First-principles data

Al3Ru4W (space group P4/mmm, No. 123)
functional: DFT-PBEsol
electrical resistivity at 300 K: 11 μΩ-cm

In7P2As3Sb2 (space group R3m)
functional: DFT-PBEsol
remark: without LO-TO splitting
highest Γ-point phonon frequency: 303 cm-1

L21 AlCu2Ti, biaxial ε∥ = -1%, (110) plane
functional: DFT-PBEsol
lowest ω_opt(Γ) (< 0 if imaginary): 140.9 cm-1

VNbF6 (space group I4/mmm, No. 139)
functional: LDA+U
net magnetic moment μ: 0.0 μ_B/atom

GaAg2BSe4 (space group I-4, No. 82), in the unit cell of Ag2InBSe4
functional: DFT-r2SCAN
theoretical band gap: 1.0 eV

GaRuSr2 (space group R3m, No. 160), biaxial ε∥ = -1.5%, (0001) plane
functional: DFT-PBEsol
lowest ω_opt(Γ) (< 0 if imaginary): 73.21 cm-1

LaYCo (space group Immm), +1.6% uniaxial strain along [100]
functional: DFT-r2SCAN
lowest ω_opt(Γ) (< 0 if imaginary): 52.49 cm-1

SnS (space group I4/m, No. 87)
functional: CHGNet 0.3.0 (machine-learned potential)
V/N: 31 Å^3/atom
experiment: SnS (Pnma): volume 24.31 Å³/atom (diffraction)